At the PBEsol level, In2Al2NP3 (Amm2) (-1.5% biaxial strain in the (001) plane) (remark: without LO-TO splitting) shows a highest-frequency Γ mode without LO–TO splitting of 589 cm-1. According to DSH, ordered Mg0.75Zn0.25O (P-6m2) (+1.5% biaxial strain in the (0001) plane, other dimensions held) has a theoretical electronic band gap of 5.61 eV. At the PET-MAD-S 1.6+D3(BJ) (machine-learned potential) level, ordered Ga0.25Al0.75N (R3m) shows a volume of 10.6 A^3/atom. At the r2SCAN level, Ta3CN2 (Cm) shows an electrical resistivity at 300 K of 26.3 uOhm cm. According to PBEsol, PdCuSbO (P4/nmm) has a bulk modulus of 89 GPa. At the MS1 level, hexagonal cadmium telluride (+0.75% biaxial strain in the (11-20) plane) shows a strain energy per atom of 0.588 meV per atom and an average in-plane stress (tensile positive) of 0.481 GPa. At the HSE06 level, PbCd4SeTe4 (I4/mmm) (on the lattice of PbSn4SeTe4) shows a theoretical electronic band gap of 0.00 eV. According to PBEsol, hexagonal-diamond germanium (P6_3/mmc) has a lowest Γ-point phonon frequency excluding acoustic modes (imaginary reported as negative) of 50.29 cm-1. At the LDA level, NbAu3 (P4/mmm) shows a formation energy of -0.15 eV per atom. At the HSEsol+SOC level, Pb3Ge5 (Amm2) (+2.25% biaxial strain in the (010) plane, other dimensions held) shows a theoretical electronic band gap of 0.00 eV. According to r2SCAN, KAs4O6I (P6/mmm) has a theoretical density of 4.145 g/cm³, a mean nearest-neighbor separation of 2.077 Å, a unit cell dimension a of 5.295 Å, a c lattice constant of 9.265 Å and an average distance from the I site to its 24 nearest neighbors of 3.822 Å. Experimentally, KAs4O6I (P6/mmm) has a = 5.281, c = 9.169 Å (diffraction). At the Stillinger-Weber (force field) level, ordered HgSe0.625Te0.375 (P3m1) shows an elastic constant C44 of 15.09 GPa, a Hill-averaged Poisson ratio of 0.344, a longitudinal wave speed cL in a polycrystal of 2.901 km s⁻¹, a S-wave velocity of the polycrystalline material of 1.413 km s⁻¹ and a θD from the mean sound velocity of 151.9 K.